{"compound": "monoclinic K2Na3IO6", "space_group": "C2/m", "method": "G0W0 with spin-orbit coupling", "calculated band gap [eV]": 5.27}
{"compound": "half-Heusler ZrIrSb", "system": "start: r²SCAN", "method": "G0W0 from r²SCAN", "minimum direct gap from r²SCAN-based G₀W₀ [eV]": 2.23, "energy difference between the lowest direct and fundamental quasiparticle gaps (G₀W₀, r²SCAN starting point) [eV]": 0.31, "observed": "smallest direct gap = 1.9 eV (powder, diffuse reflectance)"}
{"compound": "SrCuSi", "space_group": "P63/mmc", "method": "r2SCAN meta-GGA", "density [g/cm^3]": 4.39, "ΔE vs. competing phases [meV atom⁻¹]": 19, "electronic DOS g(EF) [per eV per atom]": 0.63}
{"compound": "monoclinic CsBe2Br3Cl2", "space_group": "C2", "method": "r²SCAN+rVV10", "magnetic moment [Bohr magnetons per atom]": 0.00}
{"compound": "cubic WRe2Al", "space_group": "Fm-3m", "method": "time-dependent r²SCAN", "energy of the dominant peak in the electron energy-loss spectrum from time-dependent DFT [eV]": 25.5}
{"compound": "tetragonal NaBiF4", "space_group": "I4_1/a", "method": "r2SCAN meta-GGA", "ΔEf [eV per atom]": -2.75}
{"compound": "monoclinic Y2Cl3", "space_group": "C2/m", "method": "Boltzmann transport at a constant relaxation time (r²SCAN's bands fitted to HSE06's, with spin-orbit coupling)", "hole m*_cond at p = 10²⁰ cm⁻³ and 600 K [m_0]": 8.22, "thermopower at 600 K for hole doping of 10²⁰ cm⁻³ within the constant scattering time approximation [uV/K]": 384, "thermoelectric power factor (PF) anisotropy ratio, best/worst axis, with electron doping optimized for the best axis (T = 600 K)": 29.4, "p-type PF_best/PF_worst at 600 K and the optimal doping for the best axis": 14.0, "n-type Fermi surface complexity factor Nv*K* at 10²⁰ cm⁻³ and 600 K": 1.7, "Fermi surface complexity factor at 600 K for a hole concentration of 10²⁰ cm⁻³": 0.4}
{"compound": "rhombohedral LiDyTi2O6", "space_group": "R3", "method": "r2SCAN meta-GGA", "electronic contribution to the dielectric constant": 5.22, "lowest Γ-point optical vibrational wavenumber [cm^-1]": 156, "highest optical phonon frequency for q → 0 including the nonanalytic term [cm^-1]": 820, "average frequency of the IR-active modes [cm^-1]": 212}
{"compound": "Rb2SnI2Br4", "space_group": "I4/m", "method": "DD-RSH-CAM with spin-orbit coupling", "calculated smallest vertical gap relative to the band gap Eg, both from DD-RSH-CAM [eV]": 0.00}
{"compound": "rhombohedral PI3", "space_group": "R3", "method": "a switching path (energies and Berry phases in r²SCAN+rVV10)", "intrinsic coercive electric field Ec [MV/cm]": 13.3}
{"compound": "BaNb2O5", "space_group": "Pmma", "method": "r²SCAN, from the optical spectrum", "ωp,intra [eV]": 4.11}
{"compound": "tetragonal Zr2IrN2", "space_group": "I4/mmm", "method": "r2SCAN meta-GGA", "ΔEf [eV per atom]": -1.58}
{"compound": "cubic CsKHfCl6", "space_group": "P-43m", "method": "r2SCAN meta-GGA", "density [g/cm^3]": 3.45, "ΔE vs. competing phases [meV atom⁻¹]": 8, "cohesive energy [eV per atom]": 4.04}
{"compound": "orthorhombic LiBa2Au", "space_group": "Amm2", "method": "r2SCAN meta-GGA", "average volume per atom [Å3/atom]": 37.1}
{"compound": "KNaZn2As2", "space_group": "P-3m1", "method": "r2SCAN meta-GGA", "average volume per atom [Å3/atom]": 23.9}
{"compound": "hexagonal SrAg2H", "space_group": "P-6m2", "method": "r2SCAN meta-GGA", "ΔEf [eV per atom]": -0.18}
{"compound": "orthorhombic YCoO3", "space_group": "Pnma", "method": "r²SCAN+U", "magnetic moment [Bohr magnetons per atom]": 0.00}
{"compound": "rhombohedral Cr2O3", "space_group": "R-3c", "method": "r²SCAN+U", "maximum atomic magnetic moment μ_max [μ_B]": 2.40, "saturation magnetization [T]": 0.00, "FM stabilisation energy against the most favourable competing order [meV per magnetic atom]": -46, "observed": "ordered moment = 2.8 μB (for Cr, 4.2 K)"}
{"compound": "triclinic InGa3Se6", "space_group": "P1", "method": "r2SCAN meta-GGA", "electronic contribution to the dielectric constant": 6.94, "lowest Γ-point optical vibrational wavenumber [cm^-1]": 49, "highest optical phonon frequency for q → 0 including the nonanalytic term [cm^-1]": 288}
{"compound": "matlockite-type BiOI", "method": "G0W0 from r²SCAN (with r²SCAN's spin-orbit coupling added)", "lowest direct bandgap relative to the fundamental bandgap (one-shot GW with spin-orbit interaction) [eV]": 0.06}
{"compound": "trigonal MgBr2", "space_group": "P-3m1", "method": "r²SCAN+rVV10", "highest Γ-point phonon frequency without LO–TO splitting [cm^-1]": 304, "frequency of the most intense Raman mode in the 120–400 cm⁻¹ range [cm^-1]": 153, "Raman efficiency of the most intense line between 120 and 400 cm⁻¹ [10⁻⁹ per cm and steradian]": 201.4, "combined scattering efficiency of all Raman peaks from 120 to 400 cm⁻¹ (longitudinal optical phonons omitted) [10⁻⁹ per cm and steradian]": 201.4, "integrated intensity of the strongest Raman peak between 120 and 400 cm⁻¹ relative to the whole spectrum [%]": 94}
{"compound": "tetragonal LuY2Al", "space_group": "P4/mmm", "method": "GGA-PBEsol", "lowest principal resistivity ρ_min at 300 K (phonon scattering only) [micro-ohm cm]": 45.69, "ρ_max/ρ_min over crystal directions": 1.04, "ρph(77 K) from Ziman's resistivity formula [micro-ohm cm]": 8.79, "relative temperature coefficient of the electron-phonon resistivity, d(ln ρ)/dT, at 300 K [% per K]": 0.35, "Drude transport lifetime τtr at T = 300 K [fs]": 7.2, "plasma frequency (PBEsol) [eV]": 3.83}
{"compound": "rhombohedral CaMgGe2O6", "space_group": "R3", "method": "DD-r²SCANH with spin-orbit coupling", "minimum direct energy gap less the fundamental gap with the dielectric-dependent hybrid DD-r²SCANH [eV]": 0.24}
{"compound": "tetragonal Cs2NaSbSe4", "space_group": "I-42m", "method": "GGA-PBEsol", "maximum longitudinal piezoelectric stress coefficient [C/m2]": 0.41, "hydrostatic piezoelectric strain constant [pC/N]": 0.0, "largest squared coupling factor of the longitudinal thickness mode [%]": 11.6, "maximum e31,f [C/m2]": 0.71}
{"compound": "rhombohedral RbLi2Re3O12", "space_group": "R-3", "method": "r2SCAN meta-GGA", "remark": "without LO-TO splitting", "top zone-centre optical mode [cm^-1]": 1019}
{"compound": "tetragonal Li3Al", "space_group": "I4/mmm", "method": "GGA-PBEsol", "magnetic moment [Bohr magnetons per atom]": 0.00}
{"compound": "monoclinic LuTiNbO6", "space_group": "Cm", "method": "r2SCAN meta-GGA", "ΔEf [eV per atom]": -3.36}
{"compound": "orthorhombic Mn2Fe2BeB4", "space_group": "Immm", "method": "r2SCAN meta-GGA", "maximum atomic magnetic moment μ_max [μ_B]": 2.72, "saturation magnetization [T]": 0.00, "spin polarization ratio at the Fermi energy (absolute value) [%]": 0.0, "FM stabilisation energy against the most favourable competing order [meV per magnetic atom]": -13.3}
{"compound": "Li2WO4(IV)", "method": "r2SCAN meta-GGA", "highest Γ-point phonon frequency without LO–TO splitting [cm^-1]": 897, "frequency of the most intense Raman mode in the 700–1400 cm⁻¹ range [cm^-1]": 897, "Raman efficiency of the most intense line between 700 and 1400 cm⁻¹ [10⁻⁹ per cm and steradian]": 361.6, "combined scattering efficiency of all Raman peaks from 700 to 1400 cm⁻¹ (longitudinal optical phonons omitted) [10⁻⁹ per cm and steradian]": 406.1, "integrated intensity of the strongest Raman peak between 700 and 1400 cm⁻¹ relative to the whole spectrum [%]": 33}
{"compound": "Pd2PtH2", "space_group": "I4/mmm", "method": "r2SCAN meta-GGA", "calculated band gap [eV]": 0.00}
{"compound": "RbSb3O4Cl2", "space_group": "Amm2", "method": "HSE06 hybrid DFT", "calculated band gap [eV]": 3.01}
{"compound": "Pb3Ti2O7", "space_group": "Imm2", "system": "face: (0 1 0)", "method": "a search for surface states (r²SCAN+rVV10)", "calculated energy range of the band gap covered by surface states [eV]": 0.00, "calculated intrusion of filled surface bands into the bulk gap [eV]": 0.00, "calculated in-gap extent of unoccupied surface states below the bulk CBM [eV]": 0.00}